DFT results

[r2SCAN] Ga5CoY (P4/mmm, tetragonal), with the lattice vectors of UCoGa5: N(E) within ~0.2 eV of EF = 0.246 states/eV per atom
[LDA] Cr3Si-type Nb3Si, (111) biaxial strain, ε = -2.4%: cell volume per atom = 15.5 Å³ per atom [experiment: unstrained Nb3Si (Pm-3m): volume 18.79 Å³/atom (diffraction)]
[LDA] FePt4Zn (P4/mmm), -4.5% biaxial strain in the (001) plane: magnetization M = 0.52 μB/atom
[PBEsol] Au2InSn (Pmmn), started as Pmmn: cell volume per atom = 22.1 Å³ per atom
[HSE06] CuInBr4 (I-4): calculated direct gap Eg,dir = 2.873 eV, GH = 3.64 GPa, polycrystalline Young's modulus (Hill) = 8.29 GPa, single-crystal elastic constant C11 = 6.77 GPa, single-crystal elastic constant C12 = -0.54 GPa, single-crystal elastic constant C13 = 4.62 GPa
[SevenNet-l3i5 (machine-learned potential)] NdCsO2 (R-3m, rhombohedral): compression modulus = 71 GPa
[HSEsol+SOC] IrRu2O6 (P-3m1, trigonal), (0001) biaxial strain, ε = +0.8%: N(E) within ~0.2 eV of EF = 0.232 states/eV per atom
[HSE06] TiSnF6 (Fm-3m, cubic): calculated band gap = 3.80 eV
[r2SCAN] Ru4FeAl3 (P4/mmm), -2.25% uniaxial strain along [001]: magnetization M = 0.00 μB/atom
[PBEsol] InBP2 (P3m1, trigonal), (0001) biaxial strain, ε = +0.75%: cell volume per atom = 17.9 Å³ per atom
[r2SCAN] D1a Ni4Mo: N(E) within ~0.2 eV of EF = 0.983 states/eV per atom, GH = 98.27 GPa, polycrystalline Young's modulus (Hill) = 260.5 GPa, single-crystal elastic constant C11 = 350.1 GPa, single-crystal elastic constant C12 = 184.8 GPa, single-crystal elastic constant C13 = 210.1 GPa [experiment: Ni0.8Mo0.2 (alloy, Fm-3m): Young's modulus 189 GPa (film, electrodeposited, 29 wt% Mo, about 6 nm grains, nanoindentation)]
[r2SCAN] Mg2LaTaO6 (R-3): calculated band gap = 4.81 eV